Simulation summary

We ran r2SCAN+rVV10 on orthorhombic Bi2MoO6(131) surface and found that its surface energy is 0.77 J/m2.
When ScAlCO in P6_3mc, hexagonal is calculated with derived from AMSET without the carriers' screening of phonons (r2SCAN's bands fitted to HSE06's, with spin-orbit coupling), and from the phonons' Boltzmann equation (r2SCAN), the peak figure of merit with electrons at 300 K for the calculated lattice is 0.0191.
When TiMoTc2 in Fm-3m, cubic is calculated with r2SCAN, from the Fermi surface, the mean plasma frequency is 4.26 eV.
When SrLaMgTaO6 in Pc, monoclinic is calculated with r²SCAN, the lattice thermal conductivity in its best direction at 300 K by the Boltzmann equation in r2SCAN is 3.76 W/(m K).
We ran r²SCAN on thorium monoselenide (ThSe) in Fm-3m, cubic and found that its formation energy is -1.72 eV/atom.
When stannite-type Cu2ZnGeTe4 is calculated with PBEsol, the magnetic moment is 0.00 μB/atom.
When GeSiO4 in P3_121, trigonal is calculated with r²SCAN, the magnetic moment is 0.00 μB/atom.
We ran PBE0 on AgIn2AsTe2 in I-4m2, tetragonal and found that its volume is 32.1 Å³/atom.
We ran HSE06, on the structure from r2SCAN+U, of the electrons alone, at long wavelengths on K3V3O8 in P-3m1, trigonal and found that its refractive index is 1.892 and its birefringence is 0.075.
When CaGeTe2 in P4/mmm, tetragonal is calculated with HSE06, the computed band gap is 1.07 eV.
When Zr4GeC3 in P6_3/mmc, hexagonal is calculated with r²SCAN, the magnetic moment is 0.00 μB/atom.
We ran r²SCAN on Y2Zr2Rh in I4/mmm, tetragonal and found that its root-mean-square Fermi velocity is 3.06 10⁵ m/s, its plasma frequency along a is 3.59 eV, its plasma frequency along b is 3.59 eV and its plasma frequency along c is 3.24 eV.
When Ti4Zn2O in C2/m, monoclinic is calculated with PBEsol, the magnetic moment is 0.00 μB/atom.
Experimentally, Na2Ge2S5 (Cmcm) has a volume of 24.11 Å³/atom (diffraction). We ran r2SCAN+rVV10 on Na2Ge2S5 in Cmcm, orthorhombic and found that its volume is 23.8 Å³/atom.
When dirubidium trisulfide (Rb2S3) in Cmc2_1, orthorhombic is calculated with HSE06, the computed band gap is 2.39 eV.
We ran r2SCAN+rVV10 on KInSe2 in I-42d, tetragonal and found that its formation energy is -1.06 eV/atom.
We ran rev-vdW-DF2 on Sn2Te3 in R-3m, rhombohedral and found that its volume is 31.7 Å³/atom.
We ran r²SCAN on magnesium diselenite (MgSe2O5) in Pbcn, orthorhombic and found that its volume is 13.4 Å³/atom.
When LiNbO3-type magnesium metastannate(11-23) surface is calculated with r²SCAN (remark: may be polar), the surface energy is 2.01 J/m2.
When BaPt4As6 in C2/c is calculated with r²SCAN, the density is 10.25 g/cm³, the energy above competing phases is -47 meV/atom and the cohesive energy is 4.59 eV/atom.
We ran r²SCAN on InTi3N2 in P6_3/mmc, hexagonal and found that its resistivity at 300 K of a square wire 8 nm wide in r2SCAN, with any correction for spin-orbit coupling is 95.7 μΩ cm, its Drude lifetime of the electrons at 300 K in r2SCAN, with any correction for spin-orbit coupling is 8.0 fs, its phonon-limited resistivity at 77 K by Ziman's formula is 5.57 μΩ cm, its plasma energy in r2SCAN, with any correction for spin-orbit coupling is 2.82 eV, its rise of the phonon-limited resistivity with temperature at 300 K in r2SCAN, with any correction for spin-orbit coupling is 0.449 % per K and its ratio of the highest to the lowest resistivity by direction in r2SCAN, with any correction for spin-orbit coupling is 1.04.
When InSbTe3 in R3m, rhombohedral (temperature: 300, bands: hse06, doping: 19) is calculated with Boltzmann transport at a constant relaxation time (r2SCAN's bands fitted to HSE06's, with spin-orbit coupling), the Seebeck coefficient with 10¹⁹ electrons per cm³ at 300 K from the bands alone is -267 μV/K, the conductivity mass with 10¹⁹ electrons per cm³ at 300 K is 0.22 mₑ, the complexity factor with 10¹⁹ electrons per cm³ at 300 K is 7.5, the peak power factor with electrons at 300 K for 10 fs is 18.7 μW/(cm K²), the peak power factor with electrons at 300 K for 10 fs along the best axis is 18.9 μW/(cm K²) and the ratio of the best axis's peak power factor with electrons at 300 K to the worst axis's at that doping is 1.0.
When Mg2CoNb2O8 in C2/c, monoclinic is calculated with r2SCAN+U (remark: the magnetic order is undecided), the largest atomic moment is 2.61 μB, the magnetisation is 0.24 T and the lead of parallel spins over the best other order is 0.0 meV per magnetic atom.
We ran r²SCAN on V5Ga2C3 in R-3m, rhombohedral and found that its phonon-limited resistivity at 300 K along the best direction in r2SCAN, with any correction for spin-orbit coupling is 16.41 μΩ cm.
We ran r²SCAN on Ag3Te2 in P-42_1m, tetragonal and found that its density is 7.34 g/cm³, its energy above competing phases is 28 meV/atom, its cohesive energy is 2.69 eV/atom and its states at Fermi level is 0.86 per eV per atom.
When La3NiGa10 in Pmmm, orthorhombic is calculated with isotropic Eliashberg theory in r2SCAN, the superconducting temperature by isotropic Eliashberg theory in r2SCAN, with any correction for spin-orbit coupling is 0.4 K.
We ran r²SCAN on HfTaN in P4/nmm, tetragonal and found that its width of the hyperbolic range of photon energy is 0.00 eV, its chroma C* is 18, its lightness L* is 77.6, its redness a* is -1, its yellowness b* is 18 and its least plasma energy over polarisations is 5.11 eV.
When TbNiIn2(010) surface in Cmcm, orthorhombic (spin-paired calculation) is calculated with r2SCAN+rVV10, the work function is 3.33 eV.
We ran BSE on r2SCAN on Al4SiO8 in P-1, triclinic (element: O) and found that its depth of the O K edge's first peak under the conduction band by the Bethe-Salpeter equation is -1.7 eV and its linear dichroism of the O K edge is 1.09 Mb.
When InGaAl2O6 in C2/c, monoclinic is calculated with r²SCAN, the density is 4.79 g/cm³, the energy above competing phases is 104 meV/atom and the cohesive energy is 5.48 eV/atom.
We ran r2SCAN, for the best-conducting or the mean polarisation on Sc5AsSe5 in C2/m, monoclinic and found that its energy of the lowest plasmon for the best-conducting or the mean polarisation is 1.31 eV.
We ran DD-RSH-CAM with spin-orbit coupling on Y2BeAlBO7 in P2_1, monoclinic and found that its computed band gap is 8.57 eV.